DFT results

Cu3IrCd8 in Pm-3m by PET-OMat-S (machine-learned potential) (remark: without LO-TO splitting) → top zone-centre optical mode 162 cm^-1
Hf₃NSi₂ in P3̄m1, no. 164 by PBEsol+D3(BJ)-ATM → ΔHf -0.91 eV per atom
BaCd₆Zn in P4/mmm, no. 123, ε_biax = +2% in the (110) plane by DFT (LDA) → average volume per atom 24.0 Å³/atom
AuCa₂P in R3m, no. 160 by DFT-HSE06 → elastic Debye temperature θD 216.8 K
CuGaSSe in P4̄, no. 81 by PET-MAD-S 1.6 (machine-learned potential) → average volume per atom 20.2 Å³/atom
MgSi2 in P42/mnm by r²SCAN+rVV10 → average volume per atom 24.2 Å³/atom
BrPPbSr in R3m, no. 160, ε = +1.5% along [11̄00], all other strain components zero by DFT-r2SCAN → hole effective mass mh* harmonically averaged over directions 0.850 m₀
Sn3PbO8 in Pm, +2% biaxial strain in the (001) plane by DFT-HSE06 → theoretical VBM–CBM gap 1.61 eV
La₂NbO₈Ta in C2, no. 5, ε_biax = -0.8% in the (100) plane by DFT-PBEsol (remark: doubtful) → average electron effective mass 1.34 m₀
CO₂ in Pa3̄, no. 205, -1.5% [110] uniaxial strain by HLE17 → theoretical minimum direct energy gap 8.439 eV
C4N5S3 in P-1, at 1 GPa by r²SCAN-L → D(E) averaged from about 0.4 eV below to about 0.4 eV above EF 0.177 states/eV per atom
F₂OSb₂Sr₂Ti₂ in I4/mmm, no. 139, (001) in-plane biaxial strain of +2%, no out-of-plane cell relaxation by DFT-PBEsol → D(E) averaged from about 0.2 eV below to about 0.2 eV above EF 0.425 states/eV per atom, elastic strain energy 9.492 meV/atom, average of the two in-plane principal stresses (tension taken as positive) 3.987 GPa
HLaS in P6̄m2, no. 187 by DFT-r2SCAN (remark: without LO-TO splitting) → top zone-centre optical mode 1099 cm^-1
Zr3NiO in Cmcm, +1% uniaxial strain along [100] by DFT (LDA) → theoretical VBM–CBM gap 0.00 eV
Ni3Ag2PtCu9 in Cm by DFT-r2SCAN → D(E) averaged from about 0.4 eV below to about 0.4 eV above EF 0.552 states/eV per atom, spin polarization near EF -38.99 %, highest spin moment of any atom 0.542 μ_B
Ge₂Ti₅Zn in I4/mmm, no. 139 by SevenNet-0 (machine-learned potential) → bulk modulus B0 125 GPa
Au₃TaTe₄ in P4̄2m, no. 111 by DFT-r2SCAN → average volume per atom 28.9 Å³/atom
AgSeO2F in P21/m by vdW-DF-cx → average volume per atom 15.6 Å³/atom
CuZn2AlTe4 in Aem2 by DFT-HSE06 → ΔE vs. I4̄2m order 12.17 meV/atom
CdO₄Zn₃ in P4̄m2, no. 115, ε_biax = -0.75% in the (001) plane by DFT-HSE06 → average volume per atom 13.0 Å³/atom
Ta4IrRhAl6 in P-3m1 by DFT-r2SCAN → D(E) averaged from about 0.4 eV below to about 0.4 eV above EF 0.508 states/eV per atom
NaRb₃S₂ in P4̄m2, no. 115 by PET-OMat-S (machine-learned potential) (remark: without LO-TO splitting) → top zone-centre optical mode 178 cm^-1
AlIr₂Sc in Fm3̄m, no. 225 by PET-MAD-S 1.6 (machine-learned potential) → bulk modulus B0 196 GPa
C₃H₃N₇S₃ in P1̄, no. 2, at p = 1.5 GPa by PBEsol+D3 (remark: doubtful) → average electron effective mass 1.16 m₀
AsSbSc₂ in P6₃/mmc, no. 194 by MACE-MPA-0 (machine-learned potential) → elastic constant C44 65.53 GPa, Hill-averaged Poisson ratio 0.232, polycrystalline longitudinal elastic wave velocity vl 5.104 km/s, aggregate shear-wave velocity VS 3.015 km/s, elastic Debye temperature θD 349.8 K
S₇SeSn₂Ti₂ in P3m1, no. 156 by PET-OMAD-S+D3(BJ) (machine-learned potential) → minimum optical phonon frequency ω_min at the Γ point (imaginary modes negative) 25.83 cm^-1
Mn2Fe2Pd3 in Imm2 by DFT-HSE06 (remark: doubtful: it includes the strain energy of another functional's geometry) → ΔHf 0.04 eV per atom
Pb₃Ru₇ in C2/m, no. 12 by PET-OMAD-S (machine-learned potential) → minimum optical phonon frequency ω_min at the Γ point (imaginary modes negative) -98.93 cm^-1
O₆Sn₂Te in P3̄1m, no. 162 by TASK → hole effective mass mh* harmonically averaged over directions 3.402 m₀
In4N3P in Cc by DFT-r2SCAN → ΔE vs. Pm order 2.951 meV/atom
tellurite (O₂Te), +1.6% [001] uniaxial strain by rev-vdW-DF2 → theoretical VBM–CBM gap 2.06 eV [lab value: unstrained O2Te (Pbca): optical gap = 3.7 eV (optical absorption)]
BeHgN₄Si₂ in C222, no. 21 by DFT-r2SCAN → calculated density 4.368 g/cm³, nearest-neighbor distance averaged over all atoms 1.703 Å, lattice parameter along the a axis 4.815 Å, cell parameter along the b axis 10.32 Å, lattice parameter c 4.924 Å, average distance from the Si site to its 2 nearest neighbors 1.603 Å